Calculations on rhombohedral ScGaO3 (space group R32) with GW (G0W0@PBE) yield a calculated smallest direct gap of 5.372 eV.
Calculations on trigonal B2NSb (space group P3m1) with DFT-LDA yield an energy of formation of 0.50 eV per atom.
Calculations on ZrNbN2 (space group Amm2) with SevenNet-0 (machine-learned potential) yield a volume of 11.5 Å³ per atom.
Experiment gives unstrained H2CoO2 (CdI2 type, P-3m1) a = 3.179, c = 4.609 Å. Experiment gives unstrained H2CoO2 (β, C6 type, P-3m1) a density of 3.81 g/cm³. With r2SCAN+rVV10, we obtain for trigonal H2CoO2 (space group P-3m1) ((0001) plane strained biaxially by +0.8%) a lattice constant a of 3.145 Å, a lattice constant c of 4.481 Å, a density of 4.021 g/cm³, a mean distance to the nearest neighbour of 1.193 Å, a shortest distance from O to its first shell of neighbours of 0.969 Å and a longest distance from O to its first shell of neighbours of 0.969 Å.
With GGA-PBEsol, we obtain for tetragonal Be2RuPt (space group P4/mmm) a density of states within about 0.2 eV of the Fermi level of 0.594 states/eV per atom and a mean Fermi velocity of 4.950 10⁵ m/s.
With PET-OMat-S (machine-learned potential), we obtain for LiAg2Ge (space group Fm-3m) a bulk modulus of 65 GPa.
With DFT-LDA, we obtain for orthorhombic ZrTi3Si4 (space group Pmm2) a density of states within about 0.2 eV of the Fermi level of 0.495 states/eV per atom.
With DFT-LDA, we obtain for tetragonal Ba2HfSi2O8 (space group P4bm) an energy of formation of -3.44 eV per atom.
With GGA-PBE, we obtain for tetragonal Rb2FBr (space group P4/mbm) (uniaxial strain ε = +0.5% along [100]) a mean electron mass of 0.42 electron masses.
With MACE-MPA-0+D3(BJ) (machine-learned potential), we obtain for rhombohedral GaAl3O6 (space group R-3) ((0001) plane strained biaxially by +1%) an energy relative to the unstrained cell of 3.133 meV/atom and a mean in-plane stress, positive in tension of 5.297 GPa.
Calculations on hexagonal WTi2ReS8 (space group P-6m2) with PBE+D3(BJ) (remark: doubtful) yield a spin polarisation near the Fermi level of 12.37 % and a largest spin moment on one atom of 0.369 μB.
Calculations on a nanosheet of In2Sb2S3Te2Se with AM05 yield a mean electron mass of 0.54 electron masses.
Calculations on orthorhombic Ba2TiSnO6 (space group Pmm2) (uniaxial strain ε = -0.8% along [001]) with GGA-PBE yield a mean electron mass of 0.35 electron masses.
Calculations on monoclinic RuCo6Ni (space group Pm) (uniaxial strain ε = -1.5% along [001]) with MACE-MPA-0 (machine-learned potential) yield a volume of 11.3 Å³ per atom.
Calculations on hexagonal LaFe3Sn2 (space group P6/mmm) ((0001) plane strained biaxially by +1.6%) with GGA-PBE yield a strain normal to the (0001) plane of -0.781 %.
Calculations on trigonal MgCdHgSe3 (space group P3m1) with GGA-PBEsol (remark: doubtful: the gap is so narrow that the bands may be inverted) yield a mean electron mass of 0.04 electron masses.
Calculations on hexagonal Tl3Br2I (space group P-6m2) (uniaxial strain ε = +0.5% along [0001]) with GGA-PBE yield a calculated band gap of 1.74 eV.
Calculations on Ta2PdS6 (space group C2/m) with PBE+D3(BJ) yield a density of states within about 0.2 eV of the Fermi level of 0.144 states/eV per atom.
With PET-OMat-S (machine-learned potential), we obtain for trigonal Ga2AlN2Sb (space group P3m1) a lowest optical phonon at the zone centre (negative if imaginary) of 40.26 cm⁻¹.
With GGA-PBE, we obtain for orthorhombic InYSb2N4 (space group Pmm2) a density of states within about 0.2 eV of the Fermi level of 0.160 states/eV per atom.
Calculations on rhombohedral CdGePSb (space group R3m) (using the CdGePAs cell parameters) with GGA-PBE (remark: doubtful) yield a density of states within about 0.2 eV of the Fermi level of 0.515 states/eV per atom.
With GGA-PBE, we obtain for rhombohedral MgMnTe2 (space group R3m) (remark: not the ground state) a density of 4.177 g/cm³, a mean distance to the nearest neighbour of 2.761 Å, a lattice constant a of 4.560 Å, a lattice constant c of 22.15 Å and a mean distance from the Mg site to its 4 nearest neighbours of 2.810 Å.
Calculations on orthorhombic Al3PN2 (space group Cmc21) (uniaxial strain ε = -1.5% along [001]) with CHGNet 0.3.0 (machine-learned potential) yield an energy relative to the unstrained cell of 1.072 meV/atom and a uniaxial stress, positive in tension of -1.712 GPa.
In experiments on NiFe (alloy, Fm-3m), the ordered moment is 2.6 μB (for Fe, neutron diffuse scattering). With DFT-LDA, we obtain for rhombohedral NiFe (space group R-3m) a density of states within about 0.4 eV of the Fermi level of 1.296 states/eV per atom, a spin polarisation near the Fermi level of -19.16 % and a largest spin moment on one atom of 2.179 μB.